First-principles data

| formula | symmetry | case | theory | remark | result | observed |
|---|---|---|---|---|---|---|
| Al1 Sb1 Se1 Zn1 | R3m | same cell size and shape as CdAlSbSe | PBEsol | doubtful: a control may not isolate what it is meant to, or may not be quite as described | bulk modulus 35 GPa | - |
| tungsten diphosphide | C2/m | - | PBEsol | - | density of states within about 0.2 eV of the Fermi level 0.274 states/eV per atom | - |
| Al4 Ga1 N2 P3 | R3m | - | PET-OMat-S (machine-learned potential) | - | volume 16.7 Å³/atom | - |
| NdNi4Cu intermetallic | Cmmm | - | PBEsol | - | density 9.089 g/cm³; mean distance to the nearest neighbour 2.469 Å; lattice constant a 4.822 Å; lattice constant b 8.486 Å; lattice constant c 3.952 Å; mean distance from the Cu site to its 8 nearest neighbours 2.454 Å | - |
| AgCuBi intermetallic | I4/mmm | - | SCAN | doubtful: it includes the strain energy of another functional's geometry | formation energy 0.14 eV/atom | - |
| rubidium uranium bromide (Rb2UBr6) | Fm-3m | - | PBEsol | - | net magnetic moment 0.22 μB/atom | - |
| S2 Sc2 Se1 | Immm | - | PBEsol | - | transverse speed of sound in a polycrystal 3.213 km/s; elastic Debye temperature 378.7 K | - |
| Hf2TiCrN4 | Pmm2 | +0.8% biaxial strain in the (100) plane | PBEsol | doubtful: the k-mesh, or the interpolation on it, may be too coarse | net magnetic moment 0.25 μB/atom | - |
| Pb2GeO4 | P21/c | - | EV93 | - | calculated band gap 3.11 eV | - |
| scandium manganese cadmium carbide (Sc2MnCdC) | P4/mmm | same cell size and shape as Sc2MnAuC | SOGGA | - | net magnetic moment 0.00 μB/atom | - |
| C6H8Br4Hg2N2 | P-1 | - | r²SCAN+D3(BJ) | - | hole mass (harmonic mean over directions) 1.214 m_e; shear modulus (Hill average) 5.02 GPa; Young's modulus (Hill average) 13.16 GPa; Poisson's ratio (Hill average) 0.310 | - |
| TiCo4Al3 intermetallic | I4/mmm | P = 9 GPa | PBEsol | - | density of states within about 0.2 eV of the Fermi level 0.728 states/eV per atom; spin polarisation near the Fermi level 17.32 %; largest spin moment on one atom 0.118 μB | - |
| Sc3FeIn intermetallic | Pm-3m | - | r2SCAN | - | density of states within about 0.2 eV of the Fermi level 0.807 states/eV per atom; shear modulus (Hill average) 26.10 GPa; Young's modulus (Hill average) 69.58 GPa; elastic constant C11 99.54 GPa; elastic constant C12 54.59 GPa; elastic constant C44 28.83 GPa | - |
| yttrium copper fluoride (YCuF6) | R-3m | - | r2SCAN | - | formation energy -2.92 eV/atom | - |
| Hg3 S2 Se1 | P6_3mc | - | r2SCAN | - | density 7.544 g/cm³; lattice constant a 4.256 Å | - |
| HfMn2Ni9 intermetallic | P4/mmm | under uniaxial strain of -0.75% in the [100] direction | PBEsol | - | volume 11.3 Å³/atom | - |
| barium cobalt silver nitride (Ba2CoAgN) | P4/mmm | - | r²SCAN+rVV10 | - | density of states within about 0.2 eV of the Fermi level 0.437 states/eV per atom | - |
| ε-Bi2O3 | Pccn | - | HSE06 | - | calculated smallest direct gap 3.284 eV | Bi2O3 (β, tetragonal, P-421c): band gap = 2.58 eV |
| gold gallium sulfide (AuGaS2) | I-42d | - | LDA | - | formation energy -0.45 eV/atom | - |
| yttrium platinum phosphide (YPtP) | P-6m2 | - | LAK | - | calculated band gap 0.00 eV | - |
| 3C-carborundum | F-43m | biaxially strained by +2% in the (111) plane | GFN1-xTB (tight binding) | - | volume 11.6 Å³/atom | unstrained SiC (F-43m): volume = 10.35 Å³/atom (diffraction) |
| thallium rubidium tin oxide (TlRbSn2O3) | R-3m | - | BEEF-vdW | - | volume 24.5 Å³/atom | - |
| Ba8Sn3GeP8 | P1 | - | r2SCAN | - | mean electron effective mass 0.53 m_e | - |
| V2Ir intermetallic | I4/mmm | - | LDA | without LO-TO splitting | highest zone-center phonon frequency 364 cm-1 | - |